First-principles data

crystal, space group, case, method, volume per atom [Å^3/atom], observed
rock-salt MgS, -, at 10 GPa, PBEsol, 15.9, MgS (Fm-3m) at ambient pressure: volume 17.61 Å³/atom (diffraction)
AuScBr4, C2/m, -, PBE+D3(BJ), 29.3, -
CaZn5, "P6/mmm, no. 191", -, RPBE, 18.0, -
ordered TlAlS0.5Se1.5, "P3m1, no. 156", "ε_[1-100] = -0.8%, uniaxial", PBE+D3(BJ), 26.1, -
ordered Sn2.5Ge0.5C2, "R3m, no. 160", at 2.5 GPa, AM05, 18.0, -
Hf6BiSb, "P-6m2, no. 187", -, PBE, 22.1, -
ordered Ge0.375Si0.625, "Amm2, no. 38", -, GFN1-xTB (tight binding), 22.8, -
Ba2CaTi3O9, "P4/mmm, no. 123", -, rigid-ion Morse (force field), 12.4, -
BaSr2Nb3O9, "P4/mmm, no. 123", -, PBEsol, 13.2, -
InCu7O4, "C2/m, no. 12", (001) in-plane biaxial strain of +1.5%, r2SCAN, 14.3, -
HfCrO5, C2, at 8 GPa, PET-OMAD-S+D3(BJ) (machine-learned potential), 10.5, -
Ta2O5, "Cmmm, no. 65", "ε_[010] = +2.4%, uniaxial", PBEsol, 14.0, unstrained Ta2O5 (Pmmm): volume 12.73 Å³/atom (diffraction)
wurtzite Si0.5Ge0.5, -, "ε_[11-20] = -2.4%, uniaxial", PET-OMAD-S (machine-learned potential), 20.9, -
ordered Hf0.25Zr0.75O2, "Pm, no. 6", (001) in-plane biaxial strain of +1.2%, PBEsol, 11.8, -
SiO2, "P213, no. 198", -, non-SCC DFTB (tight binding), 14.1, volume 15.29 Å³/atom (diffraction)
ScIn2N3, "Cmc21, no. 36", "ε_[001] = +1%, uniaxial", r2SCAN, 15.3, -
ErTlSe2, R-3m, -, MACE-MPA-0 (machine-learned potential), 29.2, -
ZnTlScO4, "R3m, no. 160", -, PBE, 13.6, -
PtCuAl2, "P3m1, no. 156", -, PBE, 15.0, -
SnI4, P2/c, -, vdW-DF-cx, 37.3, SnI4 (Pa-3): volume 46.07 Å³/atom (diffraction)
ordered Cd0.5Hg0.5Se, "P-4m2, no. 115", -, Stillinger-Weber (force field), 27.9, -
ordered V3Sn0.5Ge0.5, "P-6m2, no. 187", -, PET-OMAD-S (machine-learned potential), 14.1, -
SnSi6Ge7, "R3m, no. 160", "ε_[0001] = +1%, uniaxial", PET-MAD-S 1.6 (machine-learned potential), 22.5, -
NbP, "I41md, no. 109", -, PET-OMat-S (machine-learned potential), 16.2, -
Li4EuLu3Sn4, "P63mc, no. 186", -, PBE+U, 23.3, -
ordered Sn0.5Ge0.5Se0.75Te0.25, "P4/mmm, no. 123", -, PET-OMAD-S (machine-learned potential), 25.2, -
ordered MgSn0.5Si0.5N2, "C2, no. 5", at 12 GPa, PBE, 11.6, -
CoAgCuPd, "P3m1, no. 156", -, PBEsol, 14.8, -
Ba2MnReSb4, I-4m2, -, SevenNet-0 (machine-learned potential), 30.0, -
ordered Zn0.5Hg0.5Te, "P-4m2, no. 115", -, LDA, 30.7, -
β-Ta, "P42/mnm, no. 136", -, PET-OMat-S (machine-learned potential), 18.6, "Ta (P-421m): volume 18.44 Å³/atom (295 K, diffraction)"
GeIn2Te4, "R3m, no. 160", -, r2SCAN+rVV10, 29.9, -